Calculated properties

Compound, Symmetry, experimental value, Functional, Remark, Theoretical band gap [eV]
NaCaSb, "Pnma, orthorhombic", -, evGW0, -, 2.4
SrGaSn, "P63mc, hexagonal", -, HSE06, -, 0.0
Mg2P2Se6, "R-3, rhombohedral", -, G0W0 with spin-orbit coupling, -, 3.6
BaCu2S2, I4/mmm, "BaCu2S2 (α, Pnma): band gap = 2.3 eV", HSE06, -, 1.4
Na2TaNbO6, "R3, rhombohedral", -, DD-r²SCANH with spin-orbit coupling, -, 5.0
TiBe2B4, Immm, -, r2SCAN, -, 0.0
NaLiRe2N4, "P-3m1, trigonal", -, r2SCAN, -, 0.3
ScAlO3, "C2/m, monoclinic", -, HSE06, -, 6.1
Ge2Sb2Te5, "P3m1, trigonal", Ge2Sb2Te5 (amorphous): optical gap = 0.7 eV (optical absorption), HSE06, -, 0.3
CaZnPF, "P4/nmm, tetragonal", -, HSE06, -, 2.1
NaAsS2, "P21/c, monoclinic", band gap = 2.23 eV, HSE06, -, 2.2
NaAuSi, "Imm2, orthorhombic", -, r2SCAN, -, 0.0
ThO(CO3), "Pmm2, orthorhombic", -, r²SCAN+rVV10, -, 4.4
WCI2, "Imm2, orthorhombic", -, HSE06, -, 0.0
YCuP2, "P21/m, monoclinic", -, r2SCAN, -, 0.0
Ba2CaSeO6, "Fm-3m, cubic", -, HSE06, -, 4.3
Cu4SI2, C2, -, r²SCAN+D4, -, 1.2
Mg2ZnAs2, "I-42d, tetragonal", -, HSE06, -, 1.7
PbSb2S4, R-3m, "PbSb2S4 (zinkenite, F5_6 orthorhombic, Pnma): band gap = 1.13 eV (300 K, photoconductivity spectra)", r2SCAN, -, 0.9
Si2OBr2, C2/m, -, HSE06, -, 1.6
LiBrO3·H2O, "P1, triclinic", -, HSE06, -, 5.3
ordered W0.75Mo0.25C, "P-6m2, hexagonal", -, r2SCAN, -, 0.0
Li3Au2I5, C2221, -, HSE06, -, 3.3
HfZr2O, "P63/mmc, hexagonal", -, r2SCAN, -, 0.0
LiSCN, "Pnma, orthorhombic", -, GW (G0W0 from r²SCAN), -, 6.2
RbAcS2, "R-3m, rhombohedral", -, HSE06, -, 3.8
Tc3SnAs6, "Cmce, orthorhombic", -, HSE06, -, 1.0
Rb3Pd2CuTe2, "C2/m, monoclinic", -, HSE06, -, 1.2
HfSiO4, "I41/amd, tetragonal", HfSiO4 (amorphous): band gap = 6.0 eV, HSE06, -, 7.2
wurtzite CdTe, P63mc, "CdTe (wurtzite, P63mc): band gap = 1.53 eV (nanostructure, micro-photoluminescence)", DD-RSH-CAM with spin-orbit coupling, -, 1.7
DyMg4CuAg4, P4mm, -, r2SCAN, 4f levels left out, 0.0
K3BAs2, "C2/c, monoclinic", -, HSE06, -, 2.1